Computed values

## SrNb2O6 (Pbam, #55)
MACE-MPA-0 (machine-learned potential) results
V/N: 13.9 A^3/atom
measured: SrNb2O6 (P21/c): volume 13.18 Å³/atom (diffraction)